Computed values

1. Hf1 Ti2 Zn3 in P4/mmm: DFT-r2SCAN a-axis lattice constant 3.177 Å, c-axis length 9.519 Å, crystal density 8.129 g/cm³, average nearest-neighbor distance ⟨d_NN⟩ 2.726 Å
2. HfSe2 in R-3m: revPBE0 computed smallest direct gap 2.951 eV [expt.: HfSe2 (1T, P-3m1): smallest direct gap = 2.02 eV (reflectivity)]
3. Sb2 Se3 in P-3m1: PET-OMat-S+D3(BJ) (machine-learned potential) V/N 26.9 Å³ per atom [expt.: Sb2 Se3 (Pnma): volume = 27.09 Å³/atom (diffraction)]
4. Hg2 S5 Sn2 Zn1 in R3m: PET-MAD-S 1.6 (machine-learned potential) (remark: without LO-TO splitting) top zone-centre optical mode 306 cm-1
5. ordered ZnS0.4Se0.2Te0.4 in R3m: DFT-PBEsol C33 117.2 GPa, C44 23.12 GPa, VRH Poisson's ratio 0.304, isotropic aggregate V_P 4.341 km/s, S-wave velocity of the polycrystalline material 2.305 km/s, θ_D from elastic constants 268.9 K
6. Ba2ZnF6 in P-3m1, +1.5% uniaxial strain along [0001], other dimensions held: DFT-r2SCAN strain energy per atom 1.214 meV/atom, uniaxial stress (+ tensile, − compressive) 1.751 GPa
7. Al1 Au1 Te2 in R-3m: AM05 V/N 29.8 Å³ per atom
8. Ni2 O4 Pd1 in Cmmm: DFT-r2SCAN (remark: not the ground state; doubtful: the cell and its end members may not have kept one structure) mixing enthalpy with respect to Cmmm Ni3O4 and Cmmm Pd3O4 -174.3 meV/atom